At the SCAN0 level, CuCNS [P6_3mc, no. 186] (biaxially strained by -1% in the (10-10) plane) shows a calculated band-gap energy of 4.13 eV. As measured, unstrained CuCNS (P63mc) has a band gap of 3.6 eV. At the PET-OMat-S (machine-learned potential) level, CsTl2InCl6 [R3] shows a lowest zone-center optical phonon frequency (negative if imaginary) of 27.16 cm⁻¹. At the r²SCAN+SOC level, IrMo [Cmmm, no. 65] shows an average volume per atom of 14.9 Å³ per atom. As measured, IrMo (Pmma) has a volume of 14.64 Å³/atom (diffraction). According to B1WC, GaAl5P6 [P-4m2] has a calculated minimum direct band gap of 2.326 eV. At the PET-OMAD-S (machine-learned potential) level, Ga2ScN3 [Imm2, no. 44] shows an E_form of -0.94 eV/atom. According to HSE06+D3(BJ), NaNCO [Cmcm, no. 63] has a calculated minimum direct band gap of 6.374 eV. According to PBEsol, GaMnV [I4mm, no. 107] (uniaxially strained by +1.5% along [001]) (remark: without LO-TO splitting) has a maximum zone-center phonon frequency (no LO-TO splitting) of 346 cm⁻¹. According to PBEsol on HSE06 bands + spin-orbit coupling, SnSi2 [I-4m2] (+1% biaxial strain in the (001) plane) has a directionally averaged hole mobility at 300 K of 1859 cm² V⁻¹ s⁻¹ and an average hole mobility in the strained plane at 300 K of 1926 cm² V⁻¹ s⁻¹. According to TASK, VRhBa2O6 [Fm-3m, no. 225] has a calculated minimum direct band gap of 0.520 eV. At the LDA level, In3PO7 [R3m, no. 160] shows a conduction-band effective mass of 0.28 mₑ. According to PBEsol, Zr2CSn [R-3m] has a single-crystal elastic constant C13 of 91.57 GPa, a single-crystal elastic constant C33 of 236.5 GPa, a single-crystal elastic constant C44 of 49.28 GPa, a direction-averaged ωp of 4.742 eV, an intraband plasma energy for polarisation parallel to the basal plane of 5.295 eV and a Drude plasma energy ħω_p along the c axis of 3.374 eV. At the r²SCAN+rVV10 level, ZrTi2Sr3O9 [P-3m1, no. 164] shows an E_form of -3.55 eV/atom. At the HSE06 level, Pt2CuAl [P4/mmm] shows an average volume per atom of 13.8 Å³ per atom. According to LAK, B2 RuV [Pm-3m, no. 221] has a DOS near EF (about ±0.2 eV) of 1.546 states/eV per atom and a mean Fermi velocity ⟨vF⟩ of 3.130 10⁵ m/s. At the HSE06 level, PdAuCa2 [Fm-3m, no. 225] (remark: doubtful) shows a mean Fermi velocity ⟨vF⟩ of 8.578 10⁵ m/s. At the PET-OMAD-S+D3(BJ) (machine-learned potential) level, AuZrMgLi [F-43m, no. 216] (remark: without LO-TO splitting) shows a maximum zone-center phonon frequency (no LO-TO splitting) of 380 cm⁻¹.